Crystal & Symmetry & Case & measured & Method & Conduction band minimum below the vacuum level [eV] \\
\hline
rock-salt thallous iodide & - & (1 1 0)-oriented surface, film 15.1 angstroms in thickness & TlI (Cmcm): electron affinity 3 eV & PBE & 2.95 \\
CsNaCl2 & R-3m & (11-20) surface, 6.7 Å film & - & HSE06@PBE & 1.28 \\
orthorhombic germanium monoselenide & - & isolated sheet, number of layers: 1 & GeSe (Pnma): electron affinity 4.27 eV (ionisation energy less the band gap) & HSE06@PBE & 3.14 \\
silicon & - & (0 0 1)-oriented surface, 6.8 Å slab, dangling bonds saturated with H & - & WC & 3.69 \\